TiCl₃ (titanous chloride) (Pnnm); DFT (PBE); E_f: -1.58 eV atom⁻¹ [experimental value: TiCl3 (α, BiI3 type, R-3): formation enthalpy = -691 kJ/mol]
In₃TlS₅ (C2/m); DFT (PBE); E_f: -0.55 eV atom⁻¹
Tl2MnGeTe4 (I-42m); r2SCAN+rVV10; E_f: -0.34 eV atom⁻¹
CsCdBr₃ (cesium cadmium tribromide) (Cmcm); HSEsol; E_f: -1.35 eV atom⁻¹ [experimental value: CsCdBr3 (P63/mmc): formation enthalpy = -743 kJ/mol (powder, 298.1 K, solution calorimetry)]
Lu₃H₂Te₃F (P6̄m2); r2SCAN+rVV10; E_f: -1.72 eV atom⁻¹
Ba13Ir2Zn4 (Immm); r2SCAN meta-GGA; E_f: -0.11 eV atom⁻¹
Na2AuBi (Cmme); r2SCAN+rVV10; E_f: -0.38 eV atom⁻¹
Nb₆SiB (Amm2); r2SCAN meta-GGA; E_f: -0.35 eV atom⁻¹
CoK₄O₂I (Immm); r2SCAN meta-GGA; E_f: -1.22 eV atom⁻¹
Pt2B (P63/mmc); r2SCAN meta-GGA; E_f: -0.19 eV atom⁻¹
CsZn4AsP2 (P4/mmm); HSE06 hybrid DFT; E_f: -0.39 eV atom⁻¹
CaCrO4 (I41/amd); r2SCAN meta-GGA; E_f: -2.53 eV atom⁻¹ [experimental value: formation enthalpy = -1379 kJ/mol, or -2.382 eV/atom (tetragonal)]
Mn3Fe3SiP2 (P-62m); DFT (PBE); E_f: -0.48 eV atom⁻¹
Co₉W₂U₄B₄ (P6/mmm); r2SCAN meta-GGA; E_f: -0.18 eV atom⁻¹
CaAu2Sn2 (P4/nmm); r2SCAN meta-GGA; E_f: -0.50 eV atom⁻¹
Au₃Tl₄Te₄ (P2/m); r2SCAN+rVV10; E_f: -0.18 eV atom⁻¹
TlNbF6 (R-3), no spin; r2SCAN+U; E_f: -3.09 eV atom⁻¹
LiI (lithium iodide) (I4̄3m); DFT (PBE); E_f: -1.21 eV atom⁻¹ [experimental value: LiI (Fm-3m): formation enthalpy = -64.8 kcal/mol (single crystal, 298 K)]
TiPbLi₂O₄ (I4̄2m); r2SCAN meta-GGA; E_f: -2.37 eV atom⁻¹
CrNiRh (Amm2); r2SCAN meta-GGA; E_f: -0.06 eV atom⁻¹
Cu₂BaAs₄ (I4/mmm); r2SCAN meta-GGA; E_f: -0.40 eV atom⁻¹
NiLiGe (F4̄3m); r2SCAN meta-GGA; E_f: -0.13 eV atom⁻¹
Mo₂MgCaN₄ (P3̄m1); r2SCAN meta-GGA; E_f: -1.06 eV atom⁻¹
rhombohedral yttrium oxide chloride; optB86b-vdW; E_f: -3.35 eV atom⁻¹ [experimental value: YOCl (P4/nmm): formation enthalpy = -1005 kJ/mol, or -3.472 eV/atom (powder, 298 K, solution calorimetry in 4 N HCl)]
Tc₂NiMgO₆ (R3); r2SCAN+U; E_f: -1.90 eV atom⁻¹
Au₃Pd₇Ac₂ (R3m), spin-restricted; r2SCAN+rVV10; E_f: -0.60 eV atom⁻¹
SnYbLi (F4̄3m); DFT (PBE); E_f: -0.33 eV atom⁻¹
Pb2FeRuO6 (R3); r2SCAN+rVV10; E_f: -1.36 eV atom⁻¹
V₂O₅ (divanadium pentoxide) (C2/m); r2SCAN meta-GGA; E_f: -2.46 eV atom⁻¹ [experimental value: V2O5 (orthorhombic, Pmmn): formation enthalpy = -1551 kJ/mol (298 K)]
TiSbI₃Br₄ (P6₃mc); r2SCAN+D4; E_f: -0.90 eV atom⁻¹
VTl₂NaCl₆ (C2/m); r2SCAN+U; E_f: -1.50 eV atom⁻¹
BaMg2N2 (P-3m1), no spin; r2SCAN meta-GGA; E_f: -0.75 eV atom⁻¹